First-principles data

## rutile-type MnF$_2$
LDA results
lattice constant a: 4.766 Å
lattice constant c: 3.216 Å
experiment: a = 4.87, c = 3.3 Å (rutile)

## rubidium iron molybdenum oxide RbFeMo$_2$O$_8$ [P-3m1]
PBE results
formation energy: -1.9 eV per atom

## tetragonal Mn2Sb [P4/nmm]
PBE+D3 results
volume: 16 Å³ per atom
experiment: volume 18.17 Å³/atom (diffraction)

## barium bismuth indium sulfide Ba$_2$BiInS$_5$ [Cmc2$_1$], geometry from r2SCAN plus rVV10 nonlocal correlation
G0W0@r2SCAN results
calculated band gap: 2.6 eV
experiment: optical gap 1.55 eV (powder, 298 K, diffuse reflectance)

## wurtzite AlN [P63mc]
MS2 results
lattice constant a: 3.103 Å
lattice constant c: 4.974 Å
experiment: a = 3.111, c = 4.979 Å (wurtzite)

## FeB-type LaSi [Pnma]
revTPSS results
volume: 25 Å³ per atom
experiment: volume 25.16 Å³/atom (diffraction)

## stannite Cu2CdSnSe4 [I-42m]
r2SCAN results
formation energy: -0.5 eV per atom

## bcc Fe
LAK results
lattice constant a: 2.935 Å
experiment: a = 2.86 Å

## wurtzite CuH
PBE+D3 results
elastic constant C33: 175 GPa
elastic constant C44: 37.2 GPa
elastic constant C66: 34.8 GPa

## intermetallic Pt$_2$Al$_3$ [P-3m1]
LDA results
formation energy: -1.0 eV per atom
experiment: formation enthalpy -475 kJ/mol, or -0.9846 eV/atom (quoted from the de Boer and Pretorius compilations)

## silver palladium oxide Ag$_2$PdO$_2$ [Immm], r²SCAN-relaxed geometry
HISS results
calculated band gap: 1.8 eV

## sodium indium oxide NaInO$_2$ [R-3m], r²SCAN-relaxed geometry
evGW0 results
calculated least direct gap: 4.51 eV
experiment: band gap 3.9 eV (powder)

## Sr2Co2O5 [Ima2]
PET-OMat, Reuss's bound at 300 K, on a structure that the potential relaxed and DFT didn't results
bulk modulus: 92 GPa

## TmPO$_4$ [I4$_1$/amd]
vdW-DF3-opt2 results
elastic constant C33: 384 GPa
elastic constant C44: 83.2 GPa
elastic constant C66: 21.2 GPa
experiment: C44 67 GPa (zircon, earlier measurement), C66 16 GPa (zircon, earlier measurement)

## Heusler SnCuRh$_2$ [Fm-3m]
PBE+D3 results
formation energy: -0.4 eV per atom

## B2 IrLu
HSE06 results
lattice constant a: 3.348 Å
experiment: a = 3.332 Å (CsCl type)